Calculations on C4Br2F6Te (C2/c) (at 1.5 GPa) with PET-MAD-S 1.6+D3(BJ) (machine-learned potential) yield a volume of 16.4 Å³ per atom.

In experiments on C8H12Cl4N4O2V2 (P-1) at ambient pressure, the volume is 13.76 Å³/atom (120 K, diffraction). With rVV10, we obtain for C8H12Cl4N4O2V2 (P-1) (at 1 GPa) a volume of 12.0 Å³ per atom.

Calculations on BiSbSeTe2 (C2) (at 3 GPa) with PET-OMAD-S (machine-learned potential) yield a volume of 27.4 Å³ per atom.

With r²SCAN, we obtain for Mn2N (Pnnm) a volume of 10.0 Å³ per atom.